Simulation summary

| Crystal | Space group | System | Method | Formation enthalpy [eV per atom] | observed |
|---|---|---|---|---|---|
| AuPS₄ | P-1, triclinic | - | rev-vdW-DF2 | -0.14 | - |
| ZnBe₆C₂N₂ | R-3m, rhombohedral | - | DFT (r2SCAN) | -0.48 | - |
| ordered Mg₀.₆Cd₀.₄O | P2₁/m, monoclinic | - | DFT (r2SCAN) | -2.21 | - |
| Tl2HgO2 | C2/m | - | r²SCANh | -0.53 | - |
| BiSrCl₅ | Pca2₁, orthorhombic | no spin | r²SCAN+rVV10 | -1.94 | - |
| Cu9Ge | P-1 | - | DFT (r2SCAN) | 0.01 | - |
| MnFe2O4 | P3m1 | - | r²SCAN+U+rVV10 | -1.71 | MnFe2O4 (Fd-3m): formation enthalpy -1226.3 kJ/mol (298 K) |
| Mg₃GeO₅ | R-3m, rhombohedral | - | DFT (r2SCAN) | -2.66 | - |
| TiFe₂O₄ | C2/m, monoclinic | - | r²SCAN+U | -2.25 | TiFe2O4 (alloy, Fd-3m): formation enthalpy -1491 kJ/mol, or -2.207 eV/atom (298.15 K, assessed from experimental phase-equilibrium data) |
| CoMnIn2O6 | Pm | - | r²SCAN+U | -1.72 | - |
| WMn₂O₅ | P2₁/c, monoclinic | - | r²SCAN+U | -2.17 | - |
| LiBa3RuNb4O15 | Pmc21 | - | DFT (r2SCAN) | -2.85 | - |